According to MACE-MPA-0 (machine-learned potential), MoIrGe₂ in P2₁, No. 4 has an atomic volume of 15.1 Å³/atom.
At the PBE0@PBE level, Cd₆Se₅Te in R3, No. 146 shows a theoretical direct gap E_g,dir of 2.115 eV.
At the HSEsol level, ordered Ge₀.₇₅Si₀.₂₅ in R3̄m, No. 166 ((0001) in-plane biaxial strain of +1.5%, no out-of-plane cell relaxation) shows a theoretical energy gap of 0.65 eV.
According to r2SCAN, Nb₂CGa MAX phase in P6₃/mmc, No. 194 has a formation energy of -0.64 eV/atom.
At the LDA level, TaC in F4̄3m, No. 216 shows an electronic density of states near the Fermi level (within about 0.2 eV) of 0.371 states/eV per atom and an average Fermi velocity of 6.789 10⁵ m/s.
According to PBE+U, V2AgO4 in Pmma has an a-axis length of 12.62 Å, a unit cell dimension b of 3.067 Å and a unit cell dimension c of 5.204 Å.
At the MACE-MPA-0 (machine-learned potential) level, HfTi₂VO₈ in P2, No. 3 (remark: without LO-TO splitting) shows a highest-frequency Γ mode without LO–TO splitting of 761 cm^-1.
At the PBEsol level, ordered Al₁.₅Ga₁.₅N₂As in P3m1, No. 156 shows an a-axis length of 3.387 Å, a unit cell dimension c of 17.14 Å, a ρ_calc of 4.836 g/cc, an average nearest-neighbor distance of 1.998 Å, a d_min(As–first shell) of 2.317 Å and a first-shell As bond distance (max.) of 2.478 Å.
According to PBEsol, TaMo₅N₆ in C2/m, No. 12 has a d_min(N–first shell) of 2.142 Å and a first-shell N bond distance (max.) of 2.211 Å.
According to SevenNet-0 (machine-learned potential), laffittite (AgHgAsS₃) (-0.8% isotropic strain within the (010) plane) has an E_strain of 0.319 meV atom⁻¹ and a mean in-plane stress (negative in compression) of -0.257 GPa.
At the PBEsol level, Ta6MnCoC8 in C2/m (+1% biaxial strain in the (100) plane) shows an electronic density of states near the Fermi level (within about 0.4 eV) of 0.476 states/eV per atom, an E_strain of 3.319 meV atom⁻¹ and a mean in-plane stress (negative in compression) of 5.374 GPa.
According to PW91, YScN2 in P4/mmm has a formation energy of -1.80 eV/atom.
At the PET-OMat-S+D3(BJ) (machine-learned potential) level, ordered In₀.₄Ga₀.₄Al₀.₂P in C2, No. 5 (ordered C2 structure) shows a formation energy of -0.34 eV/atom.
At the GFN1-xTB (tight binding) level, ordered Si₀.₅Ge₀.₅ in P6̄m2, No. 187 ((101̄0) in-plane biaxial strain of -1.5%, no out-of-plane cell relaxation) (remark: without LO-TO splitting) shows a highest-frequency Γ mode without LO–TO splitting of 408 cm^-1. As measured, Si0.5Ge0.5 (diamond-type random alloy, Fd-3m) has a highest zone-centre phonon of 490 cm⁻¹ (film, 300 K, Raman scattering).
According to PBE, TlSe-type In₀.₅Ga₀.₅Se (-1.5% isotropic strain within the (100) plane) has an atomic volume of 26.2 Å³/atom.
According to PBEsol, an ultrathin sheet of WSeTe (remark: doubtful) has a valence band maximum below the vacuum level of 4.66 eV.